hexagonal Ni$_{6}$GeSi$_{2}$ (space group P-6, no. 174) was studied in SevenNet-l3i5 (machine-learned potential) (remark: doubtful: it relaxed to a cell whose proportions differ from the given one's by over 8%), where its lowest ω$_{opt}$(Γ) (< 0 if imaginary) equals 109.1 cm-1. In experiments on TiNi2Ga (Fm-3m), the volume is 12.71 Å³/atom (diffraction). TiNi2Ga (space group P4/mmm) was studied in vdW-DF-C09, where its cell volume per atom equals 12.6 A^3/atom. Within HSE12s, rhombohedral Hf$_{2}$AuC (space group R3m, no. 160) (constrained to the Nb$_{2}$AuC lattice) is found to have a density of electronic states g(E) within roughly 0.2 eV on either side of the Fermi level of 0.754 states/eV per atom and an avg. Fermi velocity v$_{F}$ of 3.329 10⁵ m/s. Within PET-OMat-S (machine-learned potential), LiFeI4 (space group I-4) (remark: not the ground state) is found to have a heat of formation of -0.67 eV per atom. tetragonal PtS (space group P4$_{2}$/m, no. 84) was studied in r²SCAN (remark: without LO-TO splitting), where its highest Γ-point phonon frequency equals 443 cm-1. rhombohedral Ga$_{2}$NAs (space group R3m, no. 160) (12 GPa) was studied in r²SCAN, where its cell volume per atom equals 15.2 A^3/atom. rhombohedral ordered Hg$_{0.4}$Zn$_{0.6}$Se$_{0.8}$Te$_{0.2}$ (space group R3m, no. 160) ((0001) biaxial strain, ε = -1%) was studied in LDA, where its computed bandgap energy equals 0.00 eV. Within r²SCAN, cubic Ti$_{3}$VRu$_{4}$ (space group Im-3m, no. 229) is found to have a mass density of 8.772 g/cc, an average nearest-neighbor distance of 2.640 Å, a lattice constant a of 6.098 Å, a mean V–neighbor distance (8 nearest neighbors) of 2.640 Å and a mean Ti–neighbor distance (8 nearest neighbors) of 2.640 Å. Experiment gives HfSe3 (P21/m) a = 5.379 Å (295 K, powder X-ray diffraction, on the paper's own axes). Within r²SCAN+D3(BJ), monoclinic HfSe$_{3}$ (space group P2$_{1}$/m, no. 11) (uniaxial strain ∥ [010]: -1.5%) is found to have a lattice constant a of 5.410 Å, a b-axis length of 3.668 Å, a cell length c of 9.498 Å, a mass density of 7.383 g/cc, an average nearest-neighbor distance of 2.527 Å and a minimum first-shell distance around Hf of 2.697 Å. In the lab, unstrained Co2FeSi (L2_1 full Heusler, Fm-3m) shows an ordered moment of 2.6 μB (for Fe, 300 K, XMCD at L2). full-Heusler Co$_{2}$FeSi ((001) biaxial strain, ε = +0.75%) was studied in WC, where its density of electronic states g(E) within roughly 0.2 eV on either side of the Fermi level equals 1.184 states/eV per atom, its avg. Fermi velocity v$_{F}$ equals 2.106 10⁵ m/s, its DOS spin polarization near E$_{F}$ equals -68.12 % and its maximum local spin moment equals 2.732 Bohr magnetons. In experiments on unstrained Zr3N4 (I-43d), the volume is 10.94 Å³/atom (diffraction). c-Zr3N4 (space group I-43d) (-2% biaxial strain in the (001) plane) was studied in r²SCAN+SOC, where its cell volume per atom equals 10.8 A^3/atom. Within PBEsol, rhombohedral Ga$_{5}$N$_{3}$P$_{2}$ (space group R3m, no. 160) is found to have a cell volume per atom of 14.6 A^3/atom. Within PET-OMat-S (machine-learned potential), tetragonal ordered Cd$_{0.8}$Hg$_{0.2}$Te (space group I-4m2, no. 119) is found to have a lowest ω$_{opt}$(Γ) (< 0 if imaginary) of 22.55 cm-1, a direction-averaged lattice contribution to the thermal conductivity at 300 K of 1.911 W/(m K), a basal-plane (⊥ c) lattice thermal conductivity at T = 300 K of 2.168 W/(m K) and a κ$_{l}$,avg (300 K, no isotope scattering) of 1.923 W/(m K). cubic Sr$_{3}$MgN (space group Pm-3m, no. 221) was studied in PET-MAD-S 1.6 (machine-learned potential), where its incompressibility equals 36 GPa. orthorhombic C$_{3}$Si (space group Pmma, no. 51) was studied in PBEsol, where its heat of formation equals 0.42 eV per atom. orthorhombic ordered Ba$_{0.5}$Sr$_{0.5}$PtGe$_{3}$ (space group Amm2, no. 38) was studied in OFR2, where its cell volume per atom equals 20.7 A^3/atom.